{"compound": "NaGaBr3", "space_group": "P21/m", "method": "hybrid DFT (HSE06)", "calculated minimum direct band gap [eV]": 4.20, "calculated E_g (with SOC) [eV]": 4.17}
{"compound": "Ba13Sn8Si6P22", "space_group": "I-42m, No. 121", "method": "hybrid DFT (HSE06)", "calculated minimum direct band gap [eV]": 1.49, "calculated E_g (with SOC) [eV]": 1.38, "calculated direct band gap with SOC [eV]": 1.48}
{"compound": "Tl3Ca2PaSe6", "space_group": "C2/m", "method": "hybrid DFT (HSE06)", "calculated minimum direct band gap [eV]": 2.12, "calculated E_g (with SOC) [eV]": 1.96, "calculated direct band gap with SOC [eV]": 2.02}
{"compound": "CaCuO2", "space_group": "P21/c, No. 14", "method": "hybrid DFT (HSE06)", "calculated minimum direct band gap [eV]": 3.45}
{"compound": "GdCrF6", "space_group": "R-3, No. 148", "method": "hybrid DFT (HSE06)", "calculated minimum direct band gap [eV]": 5.86}
{"compound": "CsGaSe3", "space_group": "P21/c, No. 14", "experiment": "band gap = 2.17 eV (monoclinic, one-dimensional chains with diselenide units, powder, UV/vis diffuse reflectance)", "method": "hybrid DFT (HSE06)", "calculated minimum direct band gap [eV]": 2.80, "calculated E_g (with SOC) [eV]": 2.72}
{"compound": "YSc2AlS6", "space_group": "R3, No. 146", "method": "hybrid DFT (HSE06)", "calculated minimum direct band gap [eV]": 3.16, "calculated E_g (with SOC) [eV]": 2.73}
{"compound": "CuVO3", "space_group": "Im-3, No. 204", "method": "hybrid DFT (HSE06)", "calculated minimum direct band gap [eV]": 1.02}
{"compound": "Cr2O5", "space_group": "P-1", "method": "hybrid DFT (HSE06)", "calculated minimum direct band gap [eV]": 2.40}
{"compound": "Rb2UAs2S6", "space_group": "C2/m, No. 12", "method": "hybrid DFT (HSE06)", "calculated minimum direct band gap [eV]": 1.96, "calculated E_g (with SOC) [eV]": 1.59, "calculated direct band gap with SOC [eV]": 1.72}
{"compound": "C14H21NO", "space_group": "P21, No. 4", "method": "r2SCAN+rVV10", "calculated minimum direct band gap [eV]": 2.61}
{"compound": "Na2CaGe", "space_group": "Pmmn, No. 59", "method": "hybrid DFT (HSE06)", "calculated minimum direct band gap [eV]": 0.27, "calculated E_g (with SOC) [eV]": 0.13, "calculated direct band gap with SOC [eV]": 0.26}
{"compound": "CsMn(CO3)2", "space_group": "P-1, No. 2", "method": "r2SCAN+U", "calculated minimum direct band gap [eV]": 1.59}
{"compound": "AuSCl", "space_group": "P-1, No. 2", "method": "hybrid DFT (HSE06)", "calculated minimum direct band gap [eV]": 1.31, "calculated E_g (with SOC) [eV]": 1.06, "calculated direct band gap with SOC [eV]": 1.22}
{"compound": "AmI2", "space_group": "P21/c", "method": "hybrid DFT (HSE06)", "calculated minimum direct band gap [eV]": 2.47}
{"compound": "LaCuTeS", "space_group": "P21/c", "method": "hybrid DFT (HSE06)", "calculated minimum direct band gap [eV]": 1.06, "calculated E_g (with SOC) [eV]": 0.87, "calculated direct band gap with SOC [eV]": 0.87}
{"compound": "RbTlIn2Br8", "space_group": "I-4, No. 82", "method": "hybrid DFT (HSE06)", "calculated minimum direct band gap [eV]": 4.06, "calculated E_g (with SOC) [eV]": 3.80, "calculated direct band gap with SOC [eV]": 3.90}
{"compound": "Na2USnCl8", "space_group": "P2/m, No. 10", "method": "hybrid DFT (HSE06)", "calculated minimum direct band gap [eV]": 2.11}
{"compound": "Zr2TiNi4Sb4", "space_group": "I-42m", "method": "hybrid DFT (HSE06)", "calculated minimum direct band gap [eV]": 1.16, "calculated E_g (with SOC) [eV]": 0.68, "calculated direct band gap with SOC [eV]": 1.14}
{"compound": "CaGe(PO4)2", "space_group": "C2/c, No. 15", "method": "hybrid DFT (HSE06)", "calculated minimum direct band gap [eV]": 6.67, "calculated E_g (with SOC) [eV]": 6.44}
{"compound": "Li4FePo3O12", "space_group": "P2, No. 3", "method": "DFT (r2SCAN)", "calculated minimum direct band gap [eV]": 0.38}
{"compound": "NaTlF2", "space_group": "P4/nmm, No. 129", "method": "hybrid DFT (HSE06)", "calculated minimum direct band gap [eV]": 4.00, "calculated E_g (with SOC) [eV]": 3.80, "calculated direct band gap with SOC [eV]": 3.82}
{"compound": "La2AgInSe5", "space_group": "Cmc21, No. 36", "method": "hybrid DFT (HSE06)", "calculated minimum direct band gap [eV]": 1.66, "calculated E_g (with SOC) [eV]": 1.58}
{"compound": "C12H16CuN4O4", "space_group": "P21/c, No. 14", "method": "hybrid DFT (HSE06)", "calculated minimum direct band gap [eV]": 3.99}
{"compound": "BaSrGeSe4", "space_group": "P21/m, No. 11", "method": "hybrid DFT (HSE06)", "calculated minimum direct band gap [eV]": 2.49, "calculated E_g (with SOC) [eV]": 2.41}
{"compound": "Tl3Cu2F7", "space_group": "I4/mmm, No. 139", "method": "hybrid DFT (HSE06)", "calculated minimum direct band gap [eV]": 3.30}
{"compound": "Bi3O4At", "space_group": "P4/mmm", "method": "hybrid DFT (HSE06)", "calculated minimum direct band gap [eV]": 1.85, "calculated E_g (with SOC) [eV]": 0.63, "calculated direct band gap with SOC [eV]": 0.67}
{"compound": "Na3Sc(BO3)2", "space_group": "P21/c, No. 14", "method": "GW (G0W0@r2SCAN)", "calculated minimum direct band gap [eV]": 6.88, "quasiparticle weight at the valence band maximum": 0.78, "spectral weight of the quasiparticle peak at the CBM": 0.85}
{"compound": "Ba2AgAuP2", "space_group": "P-6m2", "method": "hybrid DFT (HSE06)", "calculated minimum direct band gap [eV]": 0.12, "calculated E_g (with SOC) [eV]": 0.13, "calculated direct band gap with SOC [eV]": 0.13}
{"compound": "BiMn3O8", "space_group": "P4332, No. 212", "method": "hybrid DFT (HSE06)", "calculated minimum direct band gap [eV]": 2.02, "calculated E_g (with SOC) [eV]": 1.60}
{"compound": "SrCuO2(O2)", "space_group": "P-1, No. 2", "method": "hybrid DFT (HSE06)", "calculated minimum direct band gap [eV]": 2.84}
{"compound": "Na2AgPuBr8", "space_group": "P2/m, No. 10", "method": "hybrid DFT (HSE06)", "calculated minimum direct band gap [eV]": 0.91}